Within LDA, Ni$_{3}$S$_{2}$ (R32, rhombohedral) is found to have a density of states within about 0.4 eV of the Fermi level of 0.419 states/eV per atom.

Within rev-vdW-DF2, a 2D form of PbSe is found to have a computed smallest direct gap of 1.910 eV.

K$_{2}$TeCl$_{6}$ (Fm$\bar{3}$m, cubic) was studied in PET-OMat-S (machine-learned potential), where its formation energy equals -1.44 eV per atom.

Co$_{3}$Si$_{2}$ (P$\bar{6}$m2, hexagonal) was studied in GGA-PBEsol, where its density equals 6.735 g/cm³, its mean distance to the nearest neighbour equals 2.253 Å, its lattice constant a equals 3.750 Å, its lattice constant c equals 4.717 Å and its mean distance from Si to its 3 nearest neighbours equals 2.277 Å.

Within r²SCAN+rVV10, a 2D form of CoO$_{2}$ (2L, θ = 180°, O atop O) is found to have a magnetic moment of 0.33 μB per atom.

Within r²SCAN, zinc-blende InSb (F-43m) is found to have a bulk modulus of 42 GPa. As measured, InSb (F-43m) has a bulk modulus of 47.3 GPa.

A sheet of WSSe was studied in rSCAN (remark: doubtful), where its ionization energy equals 5.27 eV.

Within GGA-PBE, TiVGe2Si2 (P2) (2 + 2 superlattice) is found to have a mean distance from Ti to its 10 nearest neighbours of 2.707 Å and a mean distance from V to its 10 nearest neighbours of 2.689 Å.